Computed values

At the DFT (LDA) level, In2PAs (P-4m2) shows a cell volume per atom of 26.2 Å3/atom.
According to PBE+D3(BJ), TaWSe4 (P-6m2) (+1% uniaxial strain along [11-20]) has a cell volume per atom of 20.7 Å3/atom.
According to DFT-PBEsol, Ta<sub>2</sub>Ru<sub>2</sub>Ni<sub>3</sub>Si<sub>8</sub> (#160) has a cell volume per atom of 14.6 Å3/atom.
At the PBE+D3(BJ) level, Mo<sub>4</sub>S<sub>5</sub>Se<sub>3</sub> (#6) shows a cell volume per atom of 18.2 Å3/atom.
Experiment gives ZrTiSe4 (P2/m) a volume of 23.13 Å³/atom (diffraction). At the PBEsol+U level, ZrTiSe4 (P-4m2) shows a cell volume per atom of 22.3 Å3/atom.
According to rSCAN, NaTi<sub>2</sub>CP (#99) has a cell volume per atom of 19.1 Å3/atom.
At the DFT-PBEsol level, Cu<sub>2</sub>TaNbO<sub>6</sub> (#146) (6 GPa) shows a cell volume per atom of 10.7 Å3/atom.
At the PET-MAD-S 1.6 (machine-learned potential) level, In<sub>2</sub>CTe (#160) ((0001) biaxial strain, ε = +1%) shows a cell volume per atom of 25.1 Å3/atom.
At the MACE-MPA-0 (machine-learned potential) level, WMo<sub>2</sub>N<sub>3</sub> (#164) (uniaxial strain ∥ [1-100]: -3%) shows a cell volume per atom of 9.8 Å3/atom.
As measured, unstrained HgSe (F-43m) has a volume of 28.07 Å³/atom (diffraction). According to PBE+D3(BJ), cinnabar-type HgSe (P3221) (+1.5% biaxial strain in the (0001) plane) has a cell volume per atom of 26.3 Å3/atom.
According to PET-OMat-S (machine-learned potential), GeBi<sub>2</sub>Se<sub>2</sub>Te<sub>2</sub> (#119) (4 GPa) has a cell volume per atom of 29.2 Å3/atom.
At the SevenNet-l3i5 (machine-learned potential) level, TiSiO<sub>4</sub> (#3) (uniaxial strain ∥ [001]: -1.5%) shows a cell volume per atom of 16.7 Å3/atom.
In experiments on SrTiO3 (Pm-3m), the volume is 11.91 Å³/atom (diffraction). According to r²SCAN+rVV10, cubic SrTiO<sub>3</sub> has a cell volume per atom of 11.9 Å3/atom.
As measured, BP (F-43m) at ambient pressure has a volume of 11.77 Å³/atom (diffraction). At the DFT (LDA) level, BP (P63/mmc) (at 3 GPa) shows a cell volume per atom of 14.2 Å3/atom.
According to DFT-PBE, BaAlSiH (P3m1) (-1.6% biaxial strain in the (0001) plane) has a cell volume per atom of 20.9 Å3/atom.
According to PBE+D3(BJ), TlGaSSe (#187) (uniaxial strain ∥ [1-100]: +1%) has a cell volume per atom of 26.1 Å3/atom.